{"compound": "InGaAlP3", "space_group": "No. 156", "system": "keeping the InGaAlAs3 lattice", "method": "r²SCAN", "incompressibility [GPa]": 49}
{"compound": "Ga4P3Sb", "space_group": "No. 38", "method": "SevenNet-l3i5 (machine-learned potential)", "incompressibility [GPa]": 61}
{"compound": "Au2CuSn3", "space_group": "No. 12", "method": "PET-MAD-S 1.6 (machine-learned potential)", "incompressibility [GPa]": 81}
{"compound": "Mo2Pt4NiSi5", "space_group": "No. 6", "method": "PET-OMat-S (machine-learned potential)", "incompressibility [GPa]": 181}
{"compound": "TaNbW2", "space_group": "No. 216", "method": "SevenNet-0 (machine-learned potential)", "incompressibility [GPa]": 275}
{"compound": "Pb2GeSi", "space_group": "R3m", "method": "PET-OMat-S (machine-learned potential)", "incompressibility [GPa]": 43}
{"compound": "Au3Zn", "space_group": "No. 221", "method": "PET-OMAD-S (machine-learned potential)", "incompressibility [GPa]": 151}
{"compound": "gallium phosphide", "observed": "bulk modulus 88.7 GPa", "method": "LAK", "incompressibility [GPa]": 80}
{"compound": "L12 TiZn3", "space_group": "No. 221", "method": "MACE-MPA-0 (machine-learned potential)", "incompressibility [GPa]": 118}
{"compound": "In3GaSe3S", "space_group": "No. 156", "method": "PET-OMAD-S+D3(BJ) (machine-learned potential)", "incompressibility [GPa]": 36}
{"compound": "YIn2N3", "space_group": "No. 164", "system": "keeping the YSc2N3 lattice", "method": "PET-MAD-S 1.6 (machine-learned potential)", "incompressibility [GPa]": 236}
{"compound": "GeZrO4", "space_group": "No. 65", "observed": "GeZrO4 (I41/a): bulk modulus 238 GPa (high-pressure angle-dispersive powder X-ray diffraction)", "method": "LDA", "incompressibility [GPa]": 238}
{"compound": "ZrGeN2", "space_group": "No. 166", "method": "MACE-MPA-0 (machine-learned potential)", "incompressibility [GPa]": 149}
{"compound": "BaCaHf2O6", "space_group": "Pmm2", "method": "PBE", "incompressibility [GPa]": 144}
{"compound": "Cd5ZnS5Se", "space_group": "No. 3", "method": "Stillinger-Weber (force field)", "incompressibility [GPa]": 62}
{"compound": "HfTiN2", "space_group": "No. 123", "method": "MACE-MPA-0 (machine-learned potential)", "incompressibility [GPa]": 267}
{"compound": "Al4PAs3", "space_group": "Pmm2", "method": "MACE-MPA-0 (machine-learned potential)", "incompressibility [GPa]": 88}
{"compound": "Ba2PbSn3O9", "space_group": "No. 123", "method": "MACE-MPA-0 (machine-learned potential)", "incompressibility [GPa]": 136}
{"compound": "ScInSi2O7", "space_group": "No. 5", "method": "SevenNet-0 (machine-learned potential)", "incompressibility [GPa]": 150}
{"compound": "TaNbC2", "space_group": "No. 15", "method": "PET-OMAD-S (machine-learned potential)", "incompressibility [GPa]": 291}
{"compound": "Mg5Cd3Se8", "space_group": "No. 16", "method": "PET-MAD-S 1.6 (machine-learned potential)", "incompressibility [GPa]": 48}
{"compound": "Cd5HgS3Se3", "space_group": "No. 156", "method": "MACE-MPA-0 (machine-learned potential)", "incompressibility [GPa]": 44}
{"compound": "barium aluminum tantalate", "space_group": "No. 225", "system": "initial symmetry C2/m", "method": "MACE-MPA-0 (machine-learned potential)", "incompressibility [GPa]": 160}
{"compound": "WSiO4", "space_group": "F-43m", "method": "PET-OMat-S (machine-learned potential)", "remark": "doubtful: the cell is unstable against strain in DFT", "incompressibility [GPa]": 104}
{"compound": "Mg4HgO5", "space_group": "No. 71", "method": "LDA", "incompressibility [GPa]": 164}
{"compound": "distrontium silicide", "space_group": "No. 225", "system": "keeping the Ca2Si lattice", "method": "BLYP+D3(BJ)", "incompressibility [GPa]": 64}
{"compound": "zinc-blende GaN", "space_group": "F-43m", "observed": "GaN (hexagonal, P63mc): bulk modulus 193 GPa (isotropic Voigt average from measured single-crystal stiffnesses)", "method": "r²SCAN", "incompressibility [GPa]": 199}
{"compound": "Zr2MnCoSe2", "space_group": "No. 160", "method": "MACE-MPA-0 (machine-learned potential)", "incompressibility [GPa]": 162}
{"compound": "copper", "observed": "bulk modulus 137.8 GPa", "method": "revPBE", "incompressibility [GPa]": 135}
{"compound": "SrAl2Te4", "space_group": "No. 97", "method": "PET-OMat-S (machine-learned potential)", "incompressibility [GPa]": 23}
{"compound": "W2ReO9", "space_group": "No. 65", "method": "PET-OMAD-S (machine-learned potential)", "incompressibility [GPa]": 182}
{"compound": "tungsten", "observed": "bulk modulus 311 GPa (bcc)", "method": "PBE", "incompressibility [GPa]": 304}